Simulation summary

crystal	symmetry	system	method	remark	result	measured
Ga5AlP3As3	Pmm2	-2% uniaxial strain along [001]	PET-OMat-S (machine-learned potential)	-	volume 22.1 Å³/atom	-
Na3Cl2Br	Immm, No. 71	-	PET-OMat-S+D3(BJ) (machine-learned potential)	-	shear modulus (Hill average) 16.06 GPa; Young's modulus (Hill average) 40.07 GPa	-
hexagonal Gd2O3	P-3m1	-	CHGNet 0.3.0 (machine-learned potential)	-	shear modulus (Hill average) 42.89 GPa; Young's modulus (Hill average) 117.5 GPa; elastic constant C11 238.0 GPa; elastic constant C12 155.5 GPa; elastic constant C13 109.3 GPa; elastic constant C33 168.6 GPa	Gd2O3 (C2/m): shear modulus 58.8 GPa (polycrystal, room-temperature moduli extrapolated linearly to zero porosity); Gd2O3 (phase not stated): Young's modulus 124 GPa (ceramic, containing about 2% Tb, sintered at 1500 C)
SnGeSSe	-	sheet, +2% biaxial strain in its plane	HSEsol	-	computed band gap 1.49 eV	-
Hf2GeSiS2	P-4m2, No. 115	-	PET-OMat-S (machine-learned potential)	-	elastic constant C44 78.70 GPa	-
Sn2Si2CGe3	Pm, No. 6	-	PBE	doubtful: it includes the strain energy of another functional's geometry	formation energy 0.25 eV/atom	-
Ge2SbGaTe5	P3m1, No. 156	+0.8% (0001) biaxial strain	rev-vdW-DF2	-	lattice constant a 4.228 Å; lattice constant c 16.61 Å; density 6.292 g/cm³; mean distance to the nearest neighbour 2.936 Å; shortest distance from Te to its first shell of neighbours 2.795 Å; longest distance from Te to its first shell of neighbours 3.194 Å	-
Bi2RuFeO6	R3, No. 146	+3.6% [0001] uniaxial strain, lateral dimensions fixed	r2SCAN	-	density of states within about 0.2 eV of the Fermi level 0.596 states/eV per atom; spin polarisation near the Fermi level 4.94 %; largest spin moment on one atom 3.927 μB	-
Nb3CO2	P-3m1, No. 164	cell parameters taken from Nb3CN2	PBEsol	-	density of states within about 0.4 eV of the Fermi level 0.571 states/eV per atom	-
W2GeSi3	I41md, No. 109	-	PBEsol	doubtful: it includes the strain energy of another functional's geometry	formation energy -0.31 eV/atom	-
InAlN2	P3m1, No. 156	cell parameters taken from GaAlN2	PBE	-	mean distance to the nearest neighbour 1.887 Å; mean distance from the In site to its 4 nearest neighbours 2.023 Å	-
TlGaSeTe	P-6m2, No. 187	-	LDA	doubtful: it includes the strain energy of another functional's geometry	formation energy -0.21 eV/atom	-
LuZn3PAs2	P-6m2	-	PBE	doubtful	hole mass (harmonic mean over directions) 0.154 m_e	-
cubic RbCdCl3	Pm-3m	-	GW (G₀W₀@LDA)	-	computed band gap 3.67 eV	-
LiH4CoO4	P-1, No. 2	-	optB86b-vdW	doubtful	mean electron effective mass 1.88 m_e	-
cobalt monoboride	Pnma, No. 62	uniaxial [100] strain of -3.6%	LDA	-	volume 7.3 Å³/atom	unstrained CoB (Pnma): volume 7.86 Å³/atom (diffraction)
BiSbSeTe2	-	sheet, +1.6% uniaxial strain in its plane, at right angles to a shortest lattice vector	RPBE+D3	doubtful	hole mass (harmonic mean over directions) 0.544 m_e	-
B3AsSb2	I-4m2, No. 119	-	MACE-MPA-0 (machine-learned potential)	without LO-TO splitting	highest zone-center phonon frequency 465 cm-1	-
ZrTi2SnS8	C2/m	-1.5% uniaxial strain along [100]	PBE+D3(BJ)	-	lattice constant a 22.96 Å; lattice constant b 3.525 Å; lattice constant c 6.109 Å; density 3.889 g/cm³; mean distance to the nearest neighbour 2.488 Å; shortest distance from Zr to its first shell of neighbours 2.529 Å	-
CaMnN2	P63/mmc, No. 194	NSP calculation	PBE	-	lattice constant a 3.023 Å; lattice constant c 10.51 Å; density 4.911 g/cm³; mean distance to the nearest neighbour 2.109 Å	-
BeY3PS4	P-43m, No. 215	-	PBE	-	volume 22.5 Å³/atom	-
In2AlAsSb2	Imm2, No. 44	(001)-plane biaxial strain: -4.5%, cell clamped out of plane	LDA	-	lowest optical phonon at the zone centre (negative if imaginary) 23.32 cm⁻¹	-
copper antimony ditelluride	R3m, No. 160	-	SevenNet-l3i5 (machine-learned potential)	-	volume 32.1 Å³/atom	-
Hf2ZrTiO8	P2/m, No. 10	uniaxial [001] strain of +1%	WC	doubtful	mean electron effective mass 1.45 m_e	-